First-principles data

r2SCAN gives InB4NP4 (R3m) a conduction-band effective mass of 0.38 m_0. r2SCAN predicts that Al3AsInSb3 (Cm, no. 8) ((001) in-plane biaxial strain of +3%) (remark: without LO-TO splitting) has a top zone-centre optical mode of 321 cm-1. PET-OMAD-S (machine-learned potential) predicts that Ag2Rh3Sb (P-3m1, no. 164) ((0001) in-plane biaxial strain of -2.4%) has a min. optical phonon freq. at Γ (imag. as negative) of 90.14 cm-1. HSE06 predicts that nickel(II) tungstate (P2/c, no. 13) (remark: not the ground state; without LO-TO splitting) has a top zone-centre optical mode of 915 cm-1. Experiment gives NiWO4 (P2/c) a highest zone-centre phonon of 892 cm⁻¹ (monoclinic wolframite, single crystal, 300 K, polarized Raman scattering). LDA gives alpha′-Ag3In (Pm-3m) (+3.6% shear strain between [110] and [001]) a density of states N(E) averaged over approximately E_F ± 0.2 eV of 0.308 states/eV per atom, a mean Fermi velocity ⟨v_F⟩ of 11.87 10⁵ m/s and a shear stress τ of 1.189 GPa. r2SCAN gives chalcopyrite cadmium germanium arsenide (I-42d, no. 122) (-1.5% strain applied along the [110] axis) an a-axis lattice constant of 5.937 Å, a unit cell dimension c of 11.40 Å, a volumetric mass density of 5.538 g/cm³, a mean distance to the closest neighbouring atom of 2.487 Å, a smallest first-neighbour distance of arsenic of 2.439 Å and a maximum distance from As to its first-shell neighbors of 2.644 Å. Measurements on unstrained CdGeAs2 (chalcopyrite, I-42d) find a = 5.943, c = 11.217 Å (298 K) and a density of 5.6 g/cm³ (pycnometric). PBEsol predicts that H3K2Rb (Immm, no. 71) has a directional harmonic mean hole mass ⟨1/m_h*⟩⁻¹ of 1.817 m_0, a shear modulus (VRH average) of 5.54 GPa, an isotropic Young's modulus in the Voigt–Reuss–Hill (VRH) scheme of 14.36 GPa, a Hill-averaged Poisson ratio of 0.296 and a speed of sound (longitudinal, polycrystalline) of 3.182 km s⁻¹. HSE06 predicts that BrCl5GaGeRb (P1, no. 1) has a theoretical band gap of 3.81 eV.